Simulation summary

Formula  Space group  System  Theory  Remark  Result  measured
Ni4VO5  I4/m  temperature: 300  HSE06  without scattering by spins  κ_L along the highest-κ_L direction (BTE, HSE06, 300 K) 21.15 W/mK; HSE06-BTE average κ_lat at 300 K with no isotope scattering 21.45 W/mK; BTE-calculated a-axis lattice thermal conductivity κ_L at T = 300 K at the HSE06 level 20.99 W/mK; κ_lat along the b axis at 300 K from the phonon Boltzmann equation in HSE06 20.99 W/mK; HSE06 lattice thermal conductivity κ_lat in the c direction at 300 K from the phonon Boltzmann equation 21.15 W/mK  -
baddeleyite titanium(IV) oxide  -  -  DD-r2SCANH  -  calculated band-gap energy 3.95 eV  TiO2 (I41/amd): band gap = 3.4 eV
Ta₆InSb  Pm3̄, No. 200  (100)-oriented surface  r²SCAN  -  surface formation energy 2.15 J m⁻²  -
nickel(II) stannate  R3c, No. 161  temperature: 300, mass of: Sn, mass: 195.1  Boltzmann equation in r2SCAN+U, with Sn's mass set to 195.1  without scattering by spins  r2SCAN+U Boltzmann-transport lattice thermal conductivity κ_lat at 300 K, averaged over x, y and z, with the mass of one element artificially changed 19.61 W/mK; lattice thermal conductivity along the most conductive direction at 300 K from the Boltzmann transport equation (r2SCAN+U, atomic mass of one element changed) 22.14 W/mK; κ_lat along the lowest-conductivity axis (T = 300 K, BTE, r²SCAN+U, mass of one atomic species changed) 18.35 W/mK; max/min anisotropy of κ_lat at 300 K from the r2SCAN+U phonon BTE with mass substitution on one element 1.21; average isotopically pure lattice thermal conductivity at 300 K (BTE, r2SCAN+U, atomic mass of one element modified) 20.26 W/mK; lattice thermal conductivity along the a axis at 300 K from the Boltzmann transport equation using r²SCAN+U, with the mass of one element altered 18.35 W/mK  -
B₂CN  Amm2, No. 38  -  r²SCAN  -  current spin polarization P (majority minus minority) 0.00 %; minimum plasma frequency over all directions 1.34 eV; max. eigenvalue of the ω_p tensor 7.48 eV; resistivity scaling figure of merit ρ_0 × λ 12.5 10⁻¹⁶ Ω m²; product of bulk resistivity and mean free path along the most favourable axis 5.6 10⁻¹⁶ Ω m²; highest ρλ among the transport axes 114.0 10⁻¹⁶ Ω m²  -
Na₃Li₈Er₃O₁₀  C2/c, No. 15  -  HSE06  4f levels left out  calculated band-gap energy 6.41 eV  -
Cu₃NiPd₂O₆  Pmmm, No. 47  -  r²SCAN  -  calculated band-gap energy 0.00 eV  -
B1 lead monoselenide  -  (110)-oriented surface  r2SCAN+rVV10  -  surface formation energy 0.48 J m⁻²  -